Computed values

Task: estimate the HSE result for orthorhombic Yb₂Al₂O₅ (No. 62).
Answer: theoretical VBM–CBM gap 1.08 eV

Q: What does r2SCAN+rVV10 give for orthorhombic CuPt₂O₃ (No. 66)?
A: The theoretical VBM–CBM gap is 0.49 eV.

Q: What does r2SCAN+rVV10 give for rhombohedral K₃SbSeS₃ (No. 161)?
A: The theoretical VBM–CBM gap is 2.40 eV.

Task: estimate the HSE result for rhombohedral Li₂TiO₃ (No. 167).
Answer: theoretical VBM–CBM gap 3.95 eV

Task: estimate the r²SCAN result for Zr3N2 (Pnma).
Answer: theoretical VBM–CBM gap 0.00 eV

Q: What does HSE give for Sn4O7 (P21/c)?
A: The theoretical VBM–CBM gap is 1.43 eV.

Task: estimate the HSE result for rhombohedral InS₉ (No. 148).
Answer: theoretical VBM–CBM gap 1.33 eV

Task: estimate the r2SCAN+rVV10 result for triclinic Na₁₀CaPdSc₄In₂O₁₆ (No. 2).
Answer: theoretical VBM–CBM gap 2.60 eV

Task: estimate the r2SCAN+rVV10 result for HgTiO3 (R3c).
Answer: theoretical VBM–CBM gap 1.84 eV

Task: estimate the DD-r2SCANH with spin-orbit coupling result for monoclinic InGe₂P (No. 8).
Answer: theoretical VBM–CBM gap 0.97 eV

Task: estimate the an optimally tuned hybrid with spin-orbit coupling result for trigonal In₂GaSiS₃ (No. 164).
Answer: theoretical VBM–CBM gap 1.81 eV

Q: What does HSE give for trigonal Tl₄Ge₈S₃ (No. 164)?
A: The theoretical VBM–CBM gap is 0.69 eV.

Q: What does HSE give for rhombohedral Rh₃IrP₄Te₄ (No. 146)?
A: The theoretical VBM–CBM gap is 1.27 eV.

Q: What does HSE give for monoclinic Hg₂SnS₂Br₂ (No. 14)?
A: The theoretical VBM–CBM gap is 2.69 eV.

Task: estimate the r2SCANh result for tetragonal CdGaAlSiAs₄ (No. 82).
Answer: theoretical VBM–CBM gap 1.25 eV

Task: estimate the HSE06+D3 result for orthorhombic CuNO₃ (No. 62).
Answer: theoretical VBM–CBM gap 2.57 eV

Q: What does HSE give for monoclinic Sr₃TeO₆ (No. 14)?
A: The theoretical VBM–CBM gap is 5.23 eV.

Task: estimate the HSE result for alpha-P₃N₅ (No. 15).
Answer: theoretical VBM–CBM gap 5.06 eV
As measured, P3N5 (amorphous) has an optical gap of 5.1 eV (film, approximate value).

Q: What does r2SCAN+rVV10 give for monoclinic Cs₂AuIn₃Te₆ (No. 15)?
A: The theoretical VBM–CBM gap is 1.31 eV.

Task: estimate the HSE result for tetragonal CdP₂ (No. 98).
Answer: theoretical VBM–CBM gap 1.39 eV
Experiment gives CdP2 (P43212) a band gap of 2.02 eV (single crystal, 293 K).

Task: estimate the HSE result for rhombohedral ordered Ga₀.₅Al₀.₅Te (No. 160).
Answer: theoretical VBM–CBM gap 1.37 eV

Task: estimate the r2SCAN+rVV10 result for cubic Cs₂Sn₂O₃ (No. 199).
Answer: theoretical VBM–CBM gap 1.69 eV

Task: estimate the HSE result for orthorhombic Sb₃AsS₆ (No. 26).
Answer: theoretical VBM–CBM gap 1.44 eV

Task: estimate the HSE result for cubic K₂LiAlH₆ (No. 225).
Answer: theoretical VBM–CBM gap 3.56 eV